Computed values

SCAN+rVV10 run on KCuS (Pnma) (remark: doubtful) finished: harmonic mean of the directional hole effective masses = 0.976 m₀
HSE06 hybrid DFT run on CoIrSi2Y (#119) finished: DOS within ~0.2 eV of EF = 0.232 states/eV per atom, arithmetic mean of the Voigt and Reuss shear moduli = 118.0 GPa, aggregate Young's modulus Y (VRH) = 288.7 GPa, single-crystal elastic constant C11 = 320.7 GPa, single-crystal elastic constant C12 = 109.9 GPa, single-crystal elastic constant C13 = 102.8 GPa
GAM run on Al2GaN4Y (#25), constrained to the ScGaAl2N4 lattice (remark: without LO-TO splitting) finished: highest optical phonon frequency at Γ = 710 1/cm
HSE06 hybrid DFT run on Pt2Mo-type Ni2V (#71), (001) plane strained biaxially by -2.4%, remaining dimensions unchanged (remark: without LO-TO splitting) finished: highest optical phonon frequency at Γ = 312 1/cm
r2SCAN-L run on GaRhZn2 (#123) finished: DOS within ~0.2 eV of EF = 0.389 states/eV per atom, average Fermi velocity = 7.827 10⁵ m/s
r2SCAN meta-GGA run on AlGaS2Se (Cm) finished: volume per atom = 23 Å³/atom
r2SCAN meta-GGA run on CuNi2Zr (#119) finished: a-axis length = 3.663 Å, lattice constant c = 7.900 Å, density = 8.528 g/cc, mean nearest-neighbour (NN) spacing = 2.590 Å
GGA-PBEsol run on stannite Cu2ZnGeS4 (I-42m), -1.5% biaxial strain in the (001) plane, other dimensions held finished: lowest Γ-point phonon frequency excluding acoustic modes (imaginary reported as negative) = 77.41 1/cm
HSE06 hybrid DFT run on IrNbNiPt (#47) finished: calculated band gap = 0.0 eV
r2SCAN meta-GGA run on PYZr (#69) finished: calculated band gap = 0.0 eV
GGA-PBEsol run on CsScS2 (P-3m1) finished: lowest Γ-point phonon frequency excluding acoustic modes (imaginary reported as negative) = 58.63 1/cm, mean clamped-ion dielectric constant = 6.125, average κL at room temperature = 3.889 W m-1 K-1, 300 K lattice thermal conductivity (LTC) transverse to the c axis = 4.481 W m-1 K-1, c-axis lattice thermal conductivity at room temperature = 2.704 W m-1 K-1, mean κ_lat of the monoisotopic crystal at room temperature = 3.896 W m-1 K-1
r2SCAN meta-GGA run on Y2CuAl3 (P3m1) finished: calculated band gap = 0.0 eV
DFT-LDA run on Cd2CuGaS4 (#82) finished: lowest Γ-point phonon frequency excluding acoustic modes (imaginary reported as negative) = 60.93 1/cm
PBE0 run on Na3AlP2 (Ibam) finished: volume per atom = 22 Å³/atom [measured: volume 22.63 Å³/atom (diffraction)]
r2SCAN meta-GGA run on Mg3RhSc4 (#123) (remark: doubtful: the average over energy may be far from the value at the Fermi level itself, and can even change the other way) finished: DOS within ~0.2 eV of EF = 0.811 states/eV per atom
vdW-DF2 run on CaO6V2 (#12), ε_[001] = -0.5%, uniaxial finished: volume per atom = 15 Å³/atom